Calculated properties

Calculations on Hf2 O6 Pb1 Sr1 (space group Amm2, #38) with PET-OMat-S+D3(BJ) (machine-learned potential) yield a volume of 13.9 Å³/atom. With GFN1-xTB (tight binding), we obtain for B3 Ga1 N4 (space group Imm2, #44) (at 3 GPa) a volume of 10.1 Å³/atom. With rigid-ion Morse (force field), we obtain for barium zinc oxide (space group P3$_{1}$21, #152) (-0.75% biaxial strain in the (0001) plane) a volume of 17.0 Å³/atom. Experimentally, unstrained BaZnO2 (P3121) has a volume of 17.00 Å³/atom (diffraction). Calculations on wurtzite zinc monoxide (-1% uniaxial strain along [11-20]) with DFT (PBE) yield a volume of 12.4 Å³/atom. Experiment gives unstrained ZnO (P63mc) a volume of 11.80 Å³/atom (diffraction). Calculations on O2 Pd1 Zn1 (space group Pmna, #53) (-1% biaxial strain in the (010) plane) with DFT (PBE) yield a volume of 12.5 Å³/atom. With PET-MAD-S 1.6 (machine-learned potential), we obtain for Cu2 Se2 Tl1 (space group I4/mmm, #139) (-1.2% biaxial strain in the (100) plane) a volume of 20.9 Å³/atom. With r2SCAN meta-GGA, we obtain for Ag1 Cu2 Sn1 (space group Fm-3m, #225) (+0.75% biaxial strain in the (001) plane) a volume of 15.7 Å³/atom. With PBE+U, we obtain for Cu3 I6 O18 V1 (space group P-1, #2) a volume of 15.7 Å³/atom. With rSCAN, we obtain for In1 N2 Y1 (space group P4/mmm, #123) (at 3 GPa) a volume of 13.4 Å³/atom. With DFT (PBE), we obtain for Hg1 S1 Se1 Zn1 (space group P3m1, #156) (at 1 GPa) a volume of 24.8 Å³/atom. Calculations on Ba4 O15 Pb1 Sn5 (space group P4/mmm, #123) (+2% biaxial strain in the (001) plane) with DFT (PBE) yield a volume of 15.0 Å³/atom. With PET-OMAD-S (machine-learned potential), we obtain for rock-salt titanium(III) nitride (space group Fm-3m, #225) (+2.25% biaxial strain in the (001) plane) a volume of 9.6 Å³/atom. Experiment gives unstrained TiN (Fm-3m) a volume of 9.49 Å³/atom (diffraction). With DFT (PBE), we obtain for Al1 In1 Sb2 (space group R3m, #160) (at 2 GPa) a volume of 31.8 Å³/atom. With DFT (PBE), we obtain for cubic barium metatitanate (space group Pm-3m, #221) a volume of 13.0 Å³/atom. Experiment gives BaTiO3 (Pm-3m) a volume of 12.86 Å³/atom (diffraction). With DFT (PBE), we obtain for Lu1 O8 Sc1 Ta2 (space group Imm2, #44) a volume of 12.6 Å³/atom. With DFT-LDA, we obtain for Li8TiO6 (space group P63cm) a volume of 9.0 Å³/atom.